Calculated properties

Q: What does HSE06@PBE give for tetragonal Ba3ZrSn2O9 in P4/mmm, no. 123 (P = 2 GPa)?
A: The computed lowest direct bandgap is 3.603 eV.

Q: What does GW (G0W0@PBE) give for cubic TiGe in F-43m, no. 216 (remark: doubtful: the step to a band edge, which was taken from another method's bands, may not hold here)?
A: The computed lowest direct bandgap is 0.370 eV.

Q: What does GGA-PBE give for Ta2NbCN2 in Pm (+1.5% biaxial strain in the (100) plane)?
A: The lattice parameter a is 5.200 Å, the unit-cell parameter b is 2.979 Å, the length of lattice vector c is 5.379 Å, the calculated density is 11.39 g/cm³, the average distance from each atom to its closest neighbor is 2.104 Å and the d_min(N–first shell) is 2.040 Å.

Q: What does GGA-PBEsol give for hexagonal CeCuSn in P63mc, no. 186?
A: The volume is 22.0 Å³ per atom.
In experiments on CeCuSn (P63/mmc), the volume is 23.84 Å³/atom (diffraction).

Q: What does PET-OMat-S (machine-learned potential) give for lithium niobate-type TiFeO3 (remark: not the ground state)?
A: The volume is 10.9 Å³ per atom.
Experiment gives TiFeO3 (R-3) a volume of 10.53 Å³/atom (diffraction).

Task: estimate the GGA-PBE result for monoclinic SnSiO4 in C2, no. 5 (+3% equibiaxial strain in (100)).
Answer: E_strained − E_unstrained 4.877 meV per atom and direction-averaged in-plane stress σ_ip (positive for tension) 1.591 GPa

Task: estimate the GGA-PBEsol result for rhombohedral MgCdTe2 in R3m, no. 160 ((0001) plane strained biaxially by +1.5%, remaining dimensions unchanged).
Answer: effective mass of electrons 0.10 m_0

Q: What does MACE-MPA-0 (machine-learned potential) give for Cu3CoSb2 in P4mm?
A: The Hill shear modulus is 33.47 GPa, the Young's modulus (Voigt–Reuss–Hill average) is 90.85 GPa, the elastic stiffness constant C11 is 134.9 GPa, the elastic stiffness constant C12 is 89.25 GPa, the elastic stiffness constant C13 is 90.97 GPa and the elastic stiffness constant C33 is 142.3 GPa.

Q: What does DFT-LDA give for monoclinic PdAu4Cu3Sn4 in C2/m, no. 12 (ε_[010] = -0.8%, uniaxial)?
A: The computed energy gap is 0.00 eV.

Q: What does MACE-MPA-0 (machine-learned potential) give for La3FeAl2O9 in P4/mmm (-2% biaxial strain in the (001) plane)?
A: The E_strained − E_unstrained is 10.43 meV per atom and the direction-averaged in-plane stress σ_ip (positive for tension) is -7.564 GPa.

Task: estimate the GGA-PBEsol result for a 2D sheet of GeSb2SeTe3.
Answer: lattice parameter a 4.129 Å, average distance from each atom to its closest neighbor 2.913 Å, vertical distance between the top and bottom atoms 10.63 Å, d_min(Se–first shell) 2.981 Å and largest Se–ligand distance in the first coordination shell 2.986 Å

Q: What does r²SCAN give for cubic PtSb in F-43m, no. 216?
A: The average DOS within approximately ±0.2 eV of the Fermi level is 0.665 states/eV per atom, the Fermi velocity averaged over the Fermi surface is 8.413 10⁵ m/s and the energy relative to the P63/mmc phase is 263.1 meV per atom.